| Compound | Symmetry | System | Method | Remark | Result | experiment |
|---|---|---|---|---|---|---|
| Cu2In2S5Zn | C2221, #20 | - | the study of doping limits (r2SCAN, against HSE06's band edges) | - | p-type pinning level E_pin − E_VBM 0.22 eV; n-type doping limit below the conduction band minimum 0.12 eV; higher of the two doping limits, each measured into the gap from its band edge 0.22 eV | - |
| S4V3 | P63/m, #176 | - | DFT-PBEsol | - | V/N 15.9 Å3/atom | volume = 16.99 Å³/atom (295 K, diffraction) |
| ordered Mg0.5Cd0.5O | R-3m, #166 | - | DFT (r2SCAN) | - | relative mass loss Δm/m_0 for the first O2 release step 9.5 % | - |
| Zn2Ge2SbP3 | C2 | - | r2SCAN+rVV10 | - | V/N 21.6 Å3/atom | - |
| Fe2GeO4 | Fd-3m, #227 | double counting: following, kelvin: 600 | PBEsol+DMFT at 600 K | - | smaller of the magnetic-ion shares of the valence and conduction band edge states in DMFT, taken as 0 when no gap exists or a wide band sets it 0.00 % | - |
| Cu4Si2U | Pnnm, #58 | - | DFT (r2SCAN) | - | maximum on-site magnetic moment 2.24 μB; net magnetization 0.00 T; Fermi-level spin polarization magnitude 0.00 %; energy advantage of parallel spin alignment over the best alternative arrangement -9 meV per magnetic atom | - |
| O4Sc2Sr | Cmcm, #63 | (130) facet | DFT (r2SCAN) | - | ionization energy 4.66 eV | - |
| Sb2TeS2 | R3m | - | optB86b-vdW | - | mass density 5.40 g cm⁻³; ΔE vs. competing phases 25 meV atom⁻¹ | - |
| O13Sr5Ti5 | P-1, #2 | - | DFT (r2SCAN) | with most of the surface rearranged | elongation of the crystal's equilibrium form 1.04; flatness of the minimum-surface-energy crystal shape 1.02; largest {hkl} Wulff area fraction 12 %; average surface energy of the equilibrium crystal shape 1.083 J/m^2; E_f of a 5 nm nanoparticle -3.117 eV/atom; equilibrium morphology sphericity 0.95 | - |
| Ag5Pd6Sn | Pmmm, #47 | - | DFT (r2SCAN) | - | V/N 16.2 Å3/atom | - |
| HfO4Sn | I41/a, #88 | - | hybrid DFT (HSE06) | - | calculated E_g^dir 4.93 eV | - |
| Ir2Mn | Cm, #8 | neutral vacancy on the manganese sublattice | DFT (r2SCAN) | - | net moment change per monovacancy (ΔM_vac) 4.12 μB | - |